r2SCAN+D4 run on CdGe15F32 [P1] finished: volume per atom = 15.9 Å3/atom
r2SCAN+rVV10 run on Cs3MgCl5 [I4/mcm], (100) face finished: valence band maximum below the vacuum level = 5.99 eV
a learned potential, on a structure that the potential relaxed and DFT didn't run on titanium pyroarsenate [Pa-3] finished: V_MLIP (MLIP-relaxed geometry, not DFT-relaxed) = 14.81 Å3/atom, ΔEf with both energy and relaxation from an ML potential instead of DFT = -1.901 eV atom⁻¹, machine-learned force field energy above the hull of competing phases (MLFF-optimised geometry, not optimised by DFT) = 66 meV per atom; vs experiment: TiAs2O7 (C2/c): volume 12.46 Å³/atom (298 K, diffraction)
r²SCAN run on Lu2ZnSe4 [Fd-3m] finished: formation energy from the elements = -1.71 eV atom⁻¹
the study of doping limits (r2SCAN+rVV10, against HSE06's band edges) run on Li4CdGe2Te3Se4 [C2] finished: p-type pinning level E_pin − E_VBM = 0.89 eV, CBM energy minus n-type Fermi-level pinning energy = 0.89 eV, minimum of the electron and hole doping limits = 0.89 eV
r²SCAN run on Sc3Rh4Hg2H [I4/mmm] finished: formation energy from the elements = -0.65 eV atom⁻¹
HSE06 run on ordered CdSe0.8S0.2 [P3m1] finished: computed direct band gap = 1.57 eV
r²SCAN run on Y7Co6Al5 [Pmc21] finished: mean E_vac for a set of vacancies = 0.20 eV